Calculated properties

r²SCAN gives Tm4SiC2 (Cmcm, orthorhombic) (remark: 4f levels left out) a calculated energy gap of 0.00 eV.

HSE gives calciborite (CaB2O4) (Pccn) a cell volume per atom of 10.4 Å³/atom. Experimentally, it has a volume of 10.35 Å³/atom (diffraction).

r2SCAN+rVV10 predicts that Mn2NiBe (Pmma, orthorhombic) has a highest magnetic moment on any atom of 3.47 μ_B, a net magnetization of 0.00 T, an absolute spin polarisation at the Fermi level of 0.0 % and a ferromagnetic stabilization energy relative to the lowest competing magnetic order of -123 meV per magnetic atom.

r2SCAN+U+rVV10 predicts that AgFeCl6 (P-1, triclinic) has a cell volume per atom of 24.1 Å³/atom.

HSE gives PdICl (Pc, monoclinic) a calculated energy gap of 1.59 eV.

r²SCAN gives K4BeP2 (R-3m) (gap: HSE06, wavelength: 589, thickness: 500) a calculated Kane parameter E_p for the transition across the lowest direct bandgap of 0.00 eV.

HSE gives Ra3MoO6 (C2/m, monoclinic) a calculated energy gap of 3.19 eV.

r2SCAN+rVV10 predicts that LiPbF3 (Pnma, orthorhombic) has a calculated energy gap of 4.55 eV.

GW (G0W0@r2SCAN) predicts that ordered ZnTe0.25S0.75 (I-42m, tetragonal) (start: r²SCAN) has a calculated energy gap of 3.08 eV.

GGA-PBEsol gives K2Pb2S3 (P21/m, monoclinic) a volumetric mass density of 4.21 g/cm3.

rev-vdW-DF2 predicts that SmSI (R-3m, rhombohedral) has a heat of formation of -1.86 eV per atom.

DD-r2SCANH with spin-orbit coupling gives LiCd2InTe4 (I-42m) an excess of the smallest direct bandgap over the fundamental bandgap at the DD-r2SCANH level of 0.00 eV.